Calculated properties

1. CoNi2P (C2): r2SCAN+rVV10 density 8.17 g/cm³, energy above competing phases 40 meV/atom, cohesive energy 4.97 eV/atom, states at Fermi level 0.61 per eV per atom
2. Ti2CrSn4 (Pbcm): DFT-r2SCAN largest atomic moment 3.61 μB, magnetisation 0.00 T, size of the spin polarisation at Fermi level 0.00 %, lead of parallel spins over the best other order -234 meV per magnetic atom
3. KCo3O4 (P3_121): r2SCAN+U shear modulus 44 GPa, Young's modulus 117 GPa
4. Cu2ZrRuO6 (C2/m): DFT-r2SCAN volume 12.3 Å³ per atom
5. KTaO3 (Pm-3m): DFT-r2SCAN density 7.01 g/cm³, energy above competing phases -86 meV/atom, cohesive energy 6.39 eV/atom [lab value: density = 7.012 g/cm³ (cubic perovskite)]
6. CsLiFeCrV2O9 (P2_1/m): DFT-r2SCAN net magnetic moment 0.00 μB per atom
7. Mg3Au2Al5 (I4/mmm): DFT-r2SCAN net magnetic moment 0.00 μB per atom
8. Co2IrO6 (P-31m): DFT-HSE06 theoretical least direct gap 1.12 eV
9. Pd5Te4 (P2_1/c): r2SCAN+rVV10 volume 21.6 Å³ per atom
10. Sr4Mn2NCl9 (I-42m): r2SCAN+U+rVV10 theoretical band gap 1.22 eV
11. Zr3MoN5 (P-1): DFT-r2SCAN formation energy -1.51 eV per atom
12. SbS2 (P21): DFT-HSE06 theoretical band gap 1.71 eV
13. Cs2SrCdI6 (P2_1/c): DFT-HSE06 theoretical least direct gap 3.46 eV
14. BaBiSnF7 (P-1): r2SCAN+rVV10 net magnetic moment 0.00 μB per atom
15. CoTiN (P4/nmm), j: 0.4, double counting: fixed, bands: r2scan, kelvin: 600: r2SCAN+DMFT at 600 K with J = 0.4 eV and a fixed double counting, paramagnetic paramagnet's gap by DMFT 0.0 eV, paramagnet's largest lasting local moment along one axis by DMFT 0.64 μB, largest instantaneous local moment along one axis by DMFT 1.44 μB
16. Sr4BiO7 (P2_1): DFT-r2SCAN formation energy -2.34 eV per atom
17. Li5MgSbTe2 (P-3m1), (10-13) surface: r2SCAN+rVV10 surface energy 0.44 J/m²
18. MnCoNi3Be2Si (P-4m2): DFT-r2SCAN formation energy -0.43 eV per atom
19. ThC (Cmcm): DFT-r2SCAN volume 19.6 Å³ per atom [lab value: ThC (Fm-3m): volume = 24.46 Å³/atom (diffraction)]
20. Zr5Si4 (Pnma): DFT-r2SCAN density 5.66 g/cm³, cohesive energy 6.18 eV/atom, states at Fermi level 0.432 per eV per atom [lab value: Zr5Si4 (P41212): density = 5.682 g/cm³ (X-ray)]
21. ZrSn2Se6 (R-3m): r2SCAN+rVV10 density 5.65 g/cm³, energy above competing phases 2 meV/atom, cohesive energy 4.05 eV/atom
22. Pd3Cu4Ag (Im-3m): DFT-r2SCAN volume 13.4 Å³ per atom
23. BaSc2ZrO6 (C2/m): DFT-r2SCAN bulk modulus 91 GPa
24. ScNi5 (P6/mmm), (11-22) surface: DFT-r2SCAN work function 4.25 eV
25. CaSi2Sb (C2/m): DFT-r2SCAN net magnetic moment 0.00 μB per atom
26. SiAs2Te4 (R-3m): G0W0@HSE06 with spin-orbit coupling inversion energy by G0W0 (negative if inverted) 0.00 eV, margin of the class by G0W0 0.00 eV, lasting inversion energy by G0W0 0.00 eV
27. BiNb2O7 (P21/c): r2SCAN+rVV10 theoretical least direct gap 2.37 eV
28. W5Mo (Cmmm): r2SCAN+DMFT at 600 K with a fixed double counting magnetic ions' share of the states at the poorer edge of the gap by DMFT, taken as 0 if there is no gap or a wide band sets it 0.00 %
29. Ga5C (C2): DFT-r2SCAN net magnetic moment 0.00 μB per atom
30. Sn2MoTe5 (Cm): r2SCAN+rVV10 (remark: the magnetic order is undecided) net magnetic moment 0.08 μB per atom
31. Al2VO4 (C2): DFT-HSE06 (remark: the magnetic order is undecided) largest atomic moment 2.10 μB, magnetisation 0.00 T, lead of parallel spins over the best other order -296 meV per magnetic atom
32. LaAlSi2 (P3m1): DFT-r2SCAN shear modulus 45 GPa, Young's modulus 113 GPa